{"formula": "SnBiSe3", "sg": "R-3", "case": "+1.6% biaxial strain in the (0001) plane", "xc": "HSE06+D3", "calculated band gap [eV]": 0.52}
{"formula": "trigonal Cd5ZnSSe5", "sg": "P3m1, trigonal", "case": "under biaxial strain of -3% in the (0001) plane, other dimensions fixed", "xc": "GW (G₀W₀@r²SCAN)", "calculated band gap [eV]": 1.63}
{"formula": "trigonal NaLiHfF6", "sg": "P312, trigonal", "xc": "HSE06", "calculated band gap [eV]": 10.08}
{"formula": "rhombohedral KNaLiAg3P2", "sg": "R3m, rhombohedral", "xc": "HSE06", "calculated band gap [eV]": 1.06}
{"formula": "Sn4CdSe2Te3", "sg": "R3m", "xc": "HSE06", "calculated band gap [eV]": 0.36}
{"formula": "CuMnGaS3", "sg": "P1", "case": "spins parallel", "xc": "WC", "calculated band gap [eV]": 0.25}
{"formula": "monoclinic CrRu2", "sg": "C2/m, monoclinic", "case": "under biaxial strain of +2.4% in the (001) plane, other dimensions fixed", "xc": "r2SCAN", "calculated band gap [eV]": 0.00}
{"formula": "simple cubic silicon", "xc": "AM05", "calculated band gap [eV]": 0.00, "observed": "Si (phase not stated): band gap 1.12 eV (298 K, indirect, bulk)"}
{"formula": "NbPtS3Se", "sg": "P3m1", "xc": "vdW-DF", "calculated band gap [eV]": 0.00}
{"formula": "tetragonal BaAg2As2", "sg": "I4/mmm, tetragonal", "case": "with the lattice vectors of BaMn2As2", "xc": "AM05", "calculated band gap [eV]": 0.00}
{"formula": "orthorhombic Nb4WCr3N4", "sg": "Amm2, orthorhombic", "case": "-0.5% strain applied along the [100] axis", "xc": "HSE12", "calculated band gap [eV]": 0.00}
{"formula": "orthorhombic AlWN3", "sg": "Pmc2_1, orthorhombic", "xc": "RS-DDH", "calculated band gap [eV]": 2.11}
{"formula": "monoclinic SnMoS4", "sg": "P2/m, monoclinic", "xc": "HSE06", "remark": "doubtful: a missing or small moment may come from starting with too little spin, or none", "calculated band gap [eV]": 0.00}
{"formula": "orthorhombic Pd5Ni4", "sg": "Immm, orthorhombic", "case": "non-spin-polarized", "xc": "rMS-RPBEl", "calculated band gap [eV]": 0.00}
{"formula": "TlPbGeO3F", "sg": "P-6m2", "case": "at 15 GPa", "xc": "PBEsol", "calculated band gap [eV]": 1.33}
{"formula": "orthorhombic SrAg2SnS4", "sg": "I222, orthorhombic", "xc": "TPSS", "calculated band gap [eV]": 0.37}
{"formula": "AgC6F5", "sg": "Cmcm", "case": "+2.25% shear strain between [001] and [100]", "xc": "PBE0", "calculated band gap [eV]": 4.88}
{"formula": "tetragonal MgCd2ZnSe4", "sg": "P-42m, tetragonal", "xc": "HSEsol", "calculated band gap [eV]": 2.08}
{"formula": "trigonal Hf2ZrSn2Se10", "sg": "P-3m1, trigonal", "case": "biaxially strained by +2% in the (0001) plane", "xc": "r²SCAN+D3(BJ)", "calculated band gap [eV]": 0.68}
{"formula": "triclinic CoNiAl12", "sg": "P-1, triclinic", "case": "+1.2% strain applied along the [001] axis", "xc": "HSE06", "calculated band gap [eV]": 0.00}
{"formula": "alpha-silicon nitride", "case": "+1.8% [0001]/[11-20] shear strain", "xc": "GFN1-xTB (tight binding)", "calculated band gap [eV]": 4.77, "observed": "unstrained Si3N4 (P31c): optical gap 5.6 eV (powder, diffuse reflectance edge)"}
{"formula": "rhombohedral CdS (cadmium sulfide)", "sg": "R3m, rhombohedral", "case": "-1.5% strain applied along the [1-100] axis", "xc": "HSE06", "calculated band gap [eV]": 2.17, "observed": "unstrained CdS (phase not stated): band gap 2.42 eV (direct, bulk)"}
{"formula": "Ta3Nb7", "sg": "C2/m", "case": "+0.5% biaxial strain in the (010) plane", "xc": "HSE06", "calculated band gap [eV]": 0.00}
{"formula": "rhombohedral ordered Sn0.25Ge0.75P", "sg": "R-3m, rhombohedral", "xc": "HSE06+D3(BJ)", "calculated band gap [eV]": 0.18}
{"formula": "tetragonal Cs4RbCuO2Se", "sg": "P4/mmm, tetragonal", "xc": "HSE06", "calculated band gap [eV]": 2.03}
{"formula": "orthorhombic Au2InSn", "sg": "Pmmn, orthorhombic", "case": "P21/m starting geometry", "xc": "optB88-vdW", "calculated band gap [eV]": 0.00}
{"formula": "Ti2Co", "sg": "I4/mmm", "xc": "PBEsol", "calculated band gap [eV]": 0.00, "observed": "Ti2Co (Fd-3m): band gap 0 eV (a metal, no gap)"}
{"formula": "Fe2AlB2", "sg": "Cmmm", "xc": "SCAN", "calculated band gap [eV]": 0.00, "observed": "band gap 0 eV (metallic, no gap)"}
{"formula": "rhombohedral PuAl3", "sg": "R-3m, rhombohedral", "case": "+3.6% strain applied along the [11-20] axis", "xc": "BEEF-vdW", "remark": "not the ground state", "calculated band gap [eV]": 0.00}
{"formula": "NiAgAl3", "sg": "Cm", "xc": "rev-vdW-DF2", "calculated band gap [eV]": 0.00}
{"formula": "tetragonal Co2PtPd", "sg": "P4/mmm, tetragonal", "case": "FM ordering", "xc": "HSE06", "calculated band gap [eV]": 0.00}
{"formula": "orthorhombic RhIn2", "sg": "Pnma, orthorhombic", "xc": "r2SCAN", "calculated band gap [eV]": 0.00}